Computed values

At the PBEsol level, Nb substituting for Ta in TiTaSi2 (P-6m2) (1 in 9) shows a DOS within ~0.4 eV of EF of 0.501 states/eV per atom. As measured, Cd0.5Zn0.5S0.5Se0.5 (wurtzite, P63mc) has a band gap of 2.43 eV (film, 300 K, optical transmission). According to PBEsol, CdZnSSe (P3m1) has a computed minimum direct band gap of 1.128 eV. At the B3LYP level, a neutral phosphorus vacancy (V(P)) in tetragonal Al3PAs2 (I-4m2, no. 119) (30-atom cell) (remark: doubtful) shows a net spin magnetisation per cell of 0.500 μ_B and a max. atomic spin moment ms of 0.023 μ_B. At the PBE level, a CsCl-type RhFe(110) slab (12.6 Å film) (remark: doubtful: it includes the strain energy of another functional's geometry) shows a surface energy of 1.86 J/m2. At the PBE0@PBE level, a 2D sheet of orthorhombic ordered GeTe0.5Se0.5 (Pmc2_1, no. 26) (2 layers) (remark: doubtful: the cells may differ in a second way, such as a distortion that only some of them made, so their differences needn't come from the stated change) shows a computed minimum direct band gap of 1.565 eV. At the PBE+D3(BJ) level, a neutral zinc vacancy (V(Zn)) in Zn2SiO4 phase II (28-atom cell) shows a net spin magnetisation per cell of 2 μ_B and a max. atomic spin moment ms of 0.182 μ_B. According to revPBE, the (001) surface of NaBiO2 (C2/c) (4.8 Å film) (remark: doubtful: it includes the strain energy of another functional's geometry) has a surface energy of 0.25 J/m2. In experiments on SiO2 (quartz, P3121), the band gap is 9.0 eV (approximate). According to HSE06@PBE, α-cristobalite SiO2 (P41212) has a computed band gap of 7.57 eV. According to PBE, gallium substituting for mercury (Ga(Hg)) (site 2 of 3) in hexagonal HgS (P6_3mc, no. 186) (1 in 18) has a computed E_LUMO − E_HOMO of 0.000 eV. At the optB88-vdW level, a tetragonal GaNaSe2(101) slab (I4/mcm, no. 140) (4.9 Å film) shows an ionization potential (IP) of 4.49 eV. According to LDA, rhombohedral ordered Sn0.5Ge0.5 (R-3m, no. 166) has a formation energy from the elements of 0.04 eV per atom. At the LDA level, rhombohedral PbBrI (R3m, no. 160) shows a volume per atom of 35.9 Å³ per atom. At the PBE+D3(BJ) level, NbSSe (P63mc) shows a lattice parameter along the a axis of 3.364 Å, a lattice parameter c of 12.31 Å, a density of 5.613 g/cm3, an average distance from each atom to its closest neighbor of 2.508 Å and an average spacing between adjacent layers of 6.157 Å. According to RPBE, a neutral Zn vacancy (site 2 of 2) in CdZn3S2Se2 (Cmm2) (32-atom cell) (remark: doubtful: the moment doesn't fit the electron count, so bands are partly filled on this k-mesh) has a net spin magnetisation per cell of 0.888 μ_B and a max. atomic spin moment ms of 0.265 μ_B. At the PBEsol level, the (110) surface of Fe2PtPd (Pmmm) (8.7 Å film) (remark: doubtful) shows a spin polarisation of the electronic states near the Fermi level of -55.35 %. According to PBEsol, a neutral bismuth vacancy (V(Bi)) in rhombohedral BiTlSeTe (R3m, no. 160) (28-atom cell, from the pure elements) (remark: doubtful: it includes the strain energy of another functional's geometry) has a defect formation energy of 2.20 eV. At the r²SCAN level, a rhombohedral ordered Ga0.5Al0.5As0.5Sb0.5(11-20) slab (R3m, no. 160) (6.3 Å film) (remark: doubtful: it includes the strain energy of another functional's geometry) shows a surface energy of 0.70 J/m2. At the WC level, an orthorhombic Pb3S2Se(100) slab (Imm2, no. 44) (4.3 Å film) shows an ionization potential (IP) of 4.88 eV. At the PBE level, a rhombohedral ordered GaP0.4As0.6(11-20) slab (R3m, no. 160) (7.9 Å film) shows an ionization potential (IP) of 4.99 eV. According to PBE, CuCr4AlTe8 (I-4m2) has a lattice parameter along the a axis of 8.049 Å and a lattice parameter c of 11.37 Å. At the LDA level, neutral antisite sulfur on the tungsten sublattice (S(W)) (next to 6 S) in trigonal ordered WS1.5Se0.5 (P3m1, no. 156) (24-atom cell) (remark: doubtful) shows a net spin magnetisation per cell of 0.112 μ_B and a max. atomic spin moment ms of 0.017 μ_B. At the PET-OMAD-S (machine-learned potential) level, the (110) surface of TiTaSi4 (F222) (4.1 Å film) shows a surface energy of 2.00 J/m2. According to PET-MAD-S 1.6 (machine-learned potential), orthorhombic InAuPdPt (Pmm2, no. 25) has a volume per atom of 16.9 Å³ per atom. At the PBEsol level, neutral antisite zirconium on the gallium sublattice (Zr(Ga)) in tetragonal GaZr2 (I4/mcm, no. 140) (24-atom cell, Zr-rich) shows a defect formation energy of 0.58 eV. In experiments on PtK2Cl6 (Fm-3m), a = 9.76 Å (PtK2Cl6 type) and the density is 3.5 g/cm³ (cubic, 298 K). According to PBEsol, antifluorite PtK2Cl6 has a lattice parameter along the a axis of 9.712 Å, a density of 3.524 g/cm3, an average distance from each atom to its closest neighbor of 2.564 Å and a separation of the closest pair of atoms of 2.316 Å. According to r²SCAN, CrB-type CaSi (Cmcm, no. 63) has a DOS within ~0.2 eV of EF of 0.398 states/eV per atom. At the PBE level, tetragonal ordered W0.5Mo0.5GeSi (P4mm, no. 99) shows an elastic stiffness constant C33 of 405.4 GPa, an elastic stiffness constant C44 of 168.9 GPa, a Voigt-Reuss-Hill Poisson ratio ν_VRH of 0.174, an aggregate compressional wave velocity VP of 6.588 km/s, a shear sound speed (polycrystalline) of 4.138 km/s and a Debye temperature derived from elastic moduli of 556.1 K. Experiment gives InAs (cubic, F-43m) an electron affinity of 4.9 eV. At the r²SCAN level, the (10-10) surface of wurtzite InAs (P63mc) (15.1 Å film) shows a conduction band minimum below the vacuum level of 4.49 eV. At the PBE level, a rock salt PbSe(110) slab (Fm-3m, no. 225) (8.8 Å film) shows an average distance from each atom to its closest neighbor of 2.876 Å, a film thickness measured between the outermost atomic centers of 6.491 Å and a separation of the closest pair of atoms of 2.870 Å. According to r²SCAN+SOC, a neutral bismuth vacancy (V(Bi)) in rhombohedral Ga2SbBi (R3m, no. 160) (28-atom cell) has a DOS within ~0.4 eV of EF of 0.204 states/eV per atom. According to r²SCAN, monoclinic SiGe4C (Cm, no. 8) has a volume per atom of 18.9 Å³ per atom. At the PBEsol level, a hexagonal CoRh(11-20) slab (P-6m2, no. 187) (6.5 Å film) shows a surface energy of 2.75 J/m2.